Crystal, Space group, Case, Theory, Remark, Result, lab value
rhombohedral Al2PAs, "R3m, #160", "neutral As_P center, +1.2% equibiaxial strain in (0001) ∥ cubic {111}, supercell size: 52 atoms", PBEsol0, -, theoretical largest energy gap near the Fermi level 2.934 eV, -
tetragonal RbInS2, "I4/mcm, #140", -, r2SCAN meta-GGA, -, unit cell dimension a 8.077 Å; lattice parameter c 6.792 Å, -
(100) FeB-type HfSi surface, -, film thickness 6.8 Å, rev-vdW-DF2, doubtful, electronic DOS in a window of about ±0.2 eV centered on the Fermi energy 0.525 states/eV per atom, -
(010) orthorhombic Mg2SnO4 surface, "Pbam, #55", film thickness 4.9 Å, GGA-PBEsol, -, conduction band minimum below the vacuum level 3.29 eV, -
monoclinic In4TeSe2S, "Pm, #6", -, PBE+D3(BJ), -, m_h* (harmonic average over directions) 0.138 m_0, -
monoclinic RbAuI3, "C2/m, #12", -, SevenNet-0+D3(BJ) (machine-learned potential), -, formation enthalpy -0.94 eV per atom, -
hexagonal In2Bi, "P63/mmc, #194", "neutral V_In center (11-fold site), 36-site supercell", GGA-PBEsol, -, electronic DOS in a window of about ±0.4 eV centered on the Fermi energy 0.451 states/eV per atom, -
monoclinic HfGeSi4N8, "Pm, #6", -, GGA-PBE, -, m_h* (harmonic average over directions) 1.313 m_0, -
VNbO4, I41md, -, GGA-PBEsol, -, electronic DOS in a window of about ±0.4 eV centered on the Fermi energy 0.406 states/eV per atom; spin polarization P close to the Fermi level 76.46 %; largest on-site spin moment 1.621 μB, -
RbYS2, R-3m, "(11-20) surface, 6.1 Å film", MACE-MPA-0 (machine-learned potential), -, surface energy σ 0.67 J m⁻², -
cubic RbW2O6, "Fd-3m, #227", -, PET-OMAD-S (machine-learned potential), -, volume per atom 15.3 Å^3/atom, -
chalcopyrite AgInSe2, I-42d, "(110) surface, 10.7 Å film", r²SCAN+D3(BJ)-ATM, -, E_vac − E_VBM 5.89 eV, -
TiTaC2, R-3m, -, GGA-PBEsol, -, unit cell dimension a 3.095 Å; lattice parameter c 15.11 Å; ρ_calc 10.05 g/cc; average distance from each atom to its closest neighbor 2.179 Å; separation of the closest pair of atoms 2.173 Å, -
La, -, "(0001) slab, roughly 9 Å in thickness, outermost La sites occupied by Sm", GGA-PBE, -, total magnetic moment per atom 4.52 Bohr magnetons per atom, -
(100) α-TiO surface, "C2/m, #12", film thickness 12.3 Å, WC, -, electronic DOS in a window of about ±0.2 eV centered on the Fermi energy 0.603 states/eV per atom, -
(111) cubic FeCo3 surface, "Pm-3m, #221", film thickness 6.0 Å, GGA-PBEsol, -, surface energy σ 2.51 J m⁻², -
(0001) rhombohedral Mg2Pt3O8 surface, "R-3m, #166", film thickness 9.7 Å, GGA-PBEsol, -, average distance from each atom to its closest neighbor 2.012 Å; slab thickness between the outermost nuclei 7.074 Å; separation of the closest pair of atoms 1.946 Å, -
rhombohedral TaS2, "R-3m, #166", -, PBE+D3(BJ), -, volume per atom 18.7 Å^3/atom, TaS2 (Fmm2): volume = 35.06 Å³/atom (diffraction)
(110) cubic NbC surface, "F-43m, #216", film thickness 6.8 Å, GGA-PBEsol, -, E_vac − E_F 4.00 eV, NbC (Fm-3m): work function = 3.8 eV
monoclinic Sn2SSe, "P21/m, #11", "ultrathin sheet, N = 2 layers", DFT-LDA, -, conduction band minimum below the vacuum level 4.00 eV, -
orthorhombic Ge2N2O, "Cmc21, #36", -, GGA-PBE, -, unit cell dimension a 9.460 Å; unit-cell edge length b 5.849 Å; lattice parameter c 5.193 Å, "a = 9.312, b = 5.755, c = 5.105 Å (time-of-flight neutron diffraction, on the paper's own axes)"
TiGeSb, P4/nmm, "(100) surface, 7.4 Å film", GGA-PBEsol, -, surface energy σ 1.44 J m⁻², -
rhombohedral Sc2In2Al3GaO12, "R3, #146", -, SevenNet-0 (machine-learned potential), -, volume per atom 10.6 Å^3/atom, -
(10-11) trigonal SnGe2 surface, "P-3m1, #164", "H-passivated thin film, t = 3.5 Å", AM05, -, E_vac − E_VBM 4.38 eV, -